First-principles data

Ag2CO3 [P21/m], Lu substituting for Ag, 1 in 12
functional: mBJ
theoretical largest spacing between adjacent energy levels near the Fermi level: 1.095 eV
theoretical HOMO-LUMO gap: 1.095 eV
measured: undoped Ag2CO3 (monoclinic, P21/m): band gap = 2.5 eV

tetragonal Al$_{2}$GaP$_{2}$Sb [I$\bar{4}$m2]
functional: r2SCAN+D3(BJ)
theoretical largest spacing between adjacent energy levels near the Fermi level: 1.280 eV
theoretical HOMO-LUMO gap: 1.280 eV

Zn2SiO4 [I-42d], Zr substituting for Zn, 1 in 8
functional: hybrid DFT (HSE06)
theoretical largest spacing between adjacent energy levels near the Fermi level: 2.761 eV
theoretical HOMO-LUMO gap: 2.761 eV
measured: undoped Zn2SiO4 (willemite, R-3): band gap = 5.4 eV

MgSiO3 post-perovskite [Cmcm], As substituting for Mg, 1 in 6
functional: DFT (r2SCAN)
theoretical largest spacing between adjacent energy levels near the Fermi level: 3.264 eV
theoretical HOMO-LUMO gap: 1.448 eV
measured: undoped MgSiO3 (enstatite, Pbca): band gap = 8.8 eV (300 K, normal-incidence specular reflectance)

monoclinic ordered Sc$_{0.5}$Al$_{0.5}$N [Pm]
functional: hybrid DFT (HSE06)
theoretical largest spacing between adjacent energy levels near the Fermi level: 4.444 eV
theoretical HOMO-LUMO gap: 4.444 eV

I$_{3}$Y, Va$_\text{I}^{×}$ center (2-fold site) in a sheet, calculated in a cell of 32 atoms
functional: HISS
theoretical largest spacing between adjacent energy levels near the Fermi level: 2.076 eV
total spin moment per cell: 1 μB
largest on-site spin moment: 0.208 μB

rock-salt PbTe [Fm$\bar{3}$m], Re$_\text{Pb}$ center, Re doping level: 3.7%
functional: optB86b-vdW
remark: doubtful: the moment doesn't fit the electron count, so bands are partly filled on this k-mesh
theoretical largest spacing between adjacent energy levels near the Fermi level: 0.221 eV
theoretical HOMO-LUMO gap: 0.000 eV
measured: undoped PbTe (Fm-3m): band gap = 0.31 eV (direct)

CeTi2O6 [P-31m]
functional: hybrid DFT (HSE06)
theoretical largest spacing between adjacent energy levels near the Fermi level: 3.433 eV
theoretical HOMO-LUMO gap: 3.433 eV
measured: CeTi2O6 (C2/m): band gap = 2.7 eV

orthorhombic AuLaOS [Cmme], Cl$_\text{O}$ center, on 1 of 8 sublattice sites
functional: hybrid DFT (HSE06)
theoretical largest spacing between adjacent energy levels near the Fermi level: 1.523 eV
theoretical HOMO-LUMO gap: 0.000 eV

delafossite AgAlO$_{2}$ [R$\bar{3}$m]
functional: vdW-DF2
theoretical largest spacing between adjacent energy levels near the Fermi level: 1.636 eV
theoretical HOMO-LUMO gap: 1.636 eV
measured: optical gap = 3.6 eV (powder, diffuse reflectance)

cubic O$_{6}$Ra$_{2}$SbSc [Fm$\bar{3}$m], Se$_\text{O}$ center, Se doping level: 16.7%
functional: hybrid DFT (HSE06)
theoretical largest spacing between adjacent energy levels near the Fermi level: 2.172 eV
theoretical HOMO-LUMO gap: 2.172 eV

rhombohedral ordered Sc$_{0.6}$In$_{0.2}$Ga$_{0.2}$N [R3m], Sn$_\text{In}$ center, on 1 of 4 sublattice sites
functional: hybrid DFT (HSE06)
theoretical largest spacing between adjacent energy levels near the Fermi level: 1.542 eV
theoretical HOMO-LUMO gap: 0.000 eV

cubic ordered Mg$_{0.75}$Zn$_{0.25}$O [P$\bar{4}$3m], Va$_\text{Zn}^{×}$ center, calculated in a cell of 32 atoms
functional: SOGGA11
theoretical largest spacing between adjacent energy levels near the Fermi level: 3.001 eV
theoretical HOMO-LUMO gap: 0.000 eV

orthorhombic Al$_{4}$CO$_{4}$ [Cmc2$_{1}$], Cr$_\text{Al}$ center (site 2 of 3), on 1 of 24 sublattice sites
functional: DFT (r2SCAN)
theoretical largest spacing between adjacent energy levels near the Fermi level: 1.461 eV
theoretical HOMO-LUMO gap: 1.461 eV

Y2C3N6 [C2/m], Mn substitutional on Y, 12.5% Mn
functional: DD-r2SCANH
theoretical largest spacing between adjacent energy levels near the Fermi level: 2.260 eV
theoretical HOMO-LUMO gap: 1.991 eV
total spin moment per cell: 4 μB
largest on-site spin moment: 3.859 μB

YSc4In3N8 [P2/m], neutral N vacancy (next to 3 In, 2 Sc and 1 Y), 32-atom cell
functional: DFT (PBEsol)
theoretical largest spacing between adjacent energy levels near the Fermi level: 0.592 eV
theoretical HOMO-LUMO gap: 0.000 eV